Simulation summary

Within r²SCAN+rVV10, Ca3Tl2Pb7H4 (P4/mmm) is found to have a cell volume per atom of 23.8 Å^3/atom.
Within r²SCAN+rVV10, NdCo2Ru2B4 (P-4) is found to have a cell volume per atom of 11.5 Å^3/atom.
Lu2YS4 (C2/m) was studied in DFT-PBEsol, where its cell volume per atom equals 22.3 Å^3/atom.
In the lab, AgAlS2 (I-42d) shows a volume of 20.80 Å³/atom (diffraction). Within DFT (r2SCAN), chalcopyrite silver aluminum disulfide (I-42d) is found to have a cell volume per atom of 21.2 Å^3/atom.
Within DFT-PBE, half-Heusler MgPdSb is found to have a cell volume per atom of 21.4 Å^3/atom.
TaRuP (F-43m) was studied in DFT (r2SCAN), where its cell volume per atom equals 16.4 Å^3/atom.
Hf2In5 (P4/mbm) was studied in DFT (r2SCAN), where its cell volume per atom equals 23.2 Å^3/atom.
Experimentally, AgBiP2S6 (P-1) has a volume of 21.67 Å³/atom (293 K, diffraction). AgBiP2S6 (P312) was studied in hybrid DFT (HSE06), where its cell volume per atom equals 27.2 Å^3/atom.
In3GaTe4 (P3m1) was studied in HSE06+D3, where its cell volume per atom equals 32.2 Å^3/atom.
Within DFT (r2SCAN), Li2PtH3 (Immm) is found to have a cell volume per atom of 9.2 Å^3/atom.
Li2CoF4 (C2/m) was studied in r²SCAN+U, where its cell volume per atom equals 10.5 Å^3/atom.
YIrH4 (Cmcm) was studied in DFT-PBEsol, where its cell volume per atom equals 9.1 Å^3/atom.
As measured, MgTe (P63mc) has a volume of 33.00 Å³/atom (diffraction). zincblende magnesium telluride was studied in r²SCAN+rVV10, where its cell volume per atom equals 33.4 Å^3/atom.
Within r²SCAN+rVV10, Y2ThSe4 (Cmmm) is found to have a cell volume per atom of 27.1 Å^3/atom.
Within r²SCAN+D4, W2O5Cl2 (C2/m) is found to have a cell volume per atom of 17.8 Å^3/atom.
LiBaI3 (Cmcm) was studied in r²SCAN+rVV10, where its cell volume per atom equals 35.9 Å^3/atom.